[r2SCANh] scheelite-type PbWO4 (I41/a), on the r2SCAN structure: computed Eg (direct) = 4.47 eV [measured: optical gap = 4.3 eV (exciton peak from polarized reflectivity)]
[an optimally tuned hybrid with spin-orbit coupling] NaInSe₂ (R3̄m), using the r²SCAN-relaxed structure: computed Eg (direct) = 2.31 eV
[G0W0 from r2SCAN, plus r2SCAN's shift by spin-orbit coupling] Li₂Mo₂O₅(SeO₃)₂ (Pmn2₁), using the r²SCAN-relaxed structure: computed Eg (direct) = 4.68 eV
[G0W0 from r2SCAN] Ag₂In₂GeSe₆ (Cc), r2SCAN+rVV10 optimized structure: computed Eg (direct) = 1.49 eV [measured: optical gap = 1.55 eV (single crystal, 300 K)]
[DFT (PBEsol)] chalcopyrite cadmium silicon phosphide: computed Eg (direct) = 1.24 eV [measured: smallest direct gap = 2.75 eV (chalcopyrite, 300 K, electroreflectance)]
[r2SCAN0] Na₂In₂SiS₆ (Cc), using the r²SCAN-relaxed structure: computed Eg (direct) = 4.43 eV [measured: band gap = 3.27 eV (monoclinic)]
[LC-ωPBE] orthorhombic dicalcium germanide, using the r²SCAN-relaxed structure: computed Eg (direct) = 4.47 eV
[r2SCANh] zinc-blende InAs (F-43m): computed Eg (direct) = 0.53 eV [measured: band gap = 0.36 eV (cubic, 300 K)]
[B3LYP] cubic STO: computed Eg (direct) = 3.96 eV [measured: smallest direct gap = 3.77 eV (cubic perovskite, single crystal, 300 K, spectroscopic ellipsometry)]
[HSE06+D3] marcasite-type RuP2 (Pnnm): computed Eg (direct) = 1.85 eV
[B3LYP] CsInTe₂ (C2/c): computed Eg (direct) = 2.32 eV
[G0W0 from PBE] Pb3Bi(PO4)3 (Cc), on the r2SCAN structure: computed Eg (direct) = 5.81 eV